Simulation summary

DFT (PBE) gives Ba2TiSnO6 (Pmm2) a min. optical phonon freq. at Γ (imag. as negative) of -223.6 cm^-1, a mean clamped-ion dielectric constant of 5.190 and an orientationally averaged refractive index in the long-wavelength limit of 2.278.

CHGNet 0.3.0 (machine-learned potential) gives BiSbS3 (C2) (+1% equibiaxial strain in (001)) an energy difference ΔE with respect to the unstrained lattice of 0.616 meV/atom and a half-trace of the in-plane stress tensor (compression negative) of 0.086 GPa.

MS2 predicts that ordered LiMg0.5Hg0.5 (Fm-3m) has a density of states N(E) averaged over approximately E_F ± 0.2 eV of 0.324 states/eV per atom and a mean magnitude of the group velocity on the Fermi surface of 10.15 10⁵ m/s.

DFT (PBEsol) predicts that Rb2Au2Zr2PN3 (Fmm2) (lattice parameters set to Rb2Au2Ti2PN3 values) has a nearest-neighbor distance averaged over all atoms of 2.186 Å and an average Zr-site bond length (3 nearest neighbors) of 2.015 Å.

Experimentally, unstrained FeB (Pnma) has a volume of 8.23 Å³/atom (300 K, diffraction). CHGNet 0.3.0 (machine-learned potential) predicts that B27 iron monoboride (uniaxial [010] strain of +1.5%) has a cell volume per atom of 8.0 Å³/atom.

DFT (PBEsol) gives Li2SrSiO4 (lithium strontium orthosilicate) (P3121) a cell volume per atom of 11.3 Å³/atom.

CHGNet 0.3.0 (machine-learned potential) predicts that NbTa2O6 (P-3m1) (+2.4% equibiaxial strain in (0001)) (remark: without LO-TO splitting) has a highest Γ-point phonon frequency of 580 cm^-1.

DFT (PBEsol) gives a freestanding sheet of ZrSnS4 (under an in-plane biaxial strain of +0.5%) (remark: doubtful: the gap is so narrow that the bands may be inverted) a harmonic average of the effective mass of holes over crystal directions of 0.325 m0.

Experiment gives unstrained BaO2 (I4/mmm) a volume of 16.52 Å³/atom (diffraction). MACE-MPA-0 (machine-learned potential) predicts that tetragonal barium peroxide (I4/mmm) (+1% equibiaxial strain in (110)) has a cell volume per atom of 17.6 Å³/atom.

rigid-ion Morse (force field) predicts that ordered Sr0.5Ca0.5TiO3 (I-42m) (uniaxial [110] strain of +1%, laterally clamped) has an energy difference ΔE with respect to the unstrained lattice of 0.925 meV/atom and a σ (uniaxial, tension positive) of 2.482 GPa.

HSE06@PBE gives NaSrP (P-62m) a calculated smallest direct gap of 1.995 eV.

DFT (PBEsol) predicts that ordered Cd0.25Mg0.75S0.75Te0.25 (P3m1) (-1% equibiaxial strain in (0001)) has a cell volume per atom of 25.2 Å³/atom.

GFN1-xTB (tight binding) predicts that B3N2P (P-6m2) (remark: doubtful: it relaxed to a cell whose proportions differ from the given one's by over 8%) has an electron band mass of 0.33 m0.

DFT (PBEsol) gives ScAl3C3 (P63/mmc) a formation enthalpy of -0.39 eV per atom.

In experiments on PtS2 (P-3m1), the highest zone-centre phonon is 343 cm⁻¹ (film, Raman). DFT (LDA) predicts that PtS2 (platinum disulfide) (P-3m1) (+1.6% equibiaxial strain in (0001)) (remark: without LO-TO splitting) has a highest Γ-point phonon frequency of 334 cm^-1.

DFT (PBEsol) predicts that Mg2CdCaS4 (Cm) has a harmonic average of the effective mass of holes over crystal directions of 1.611 m0.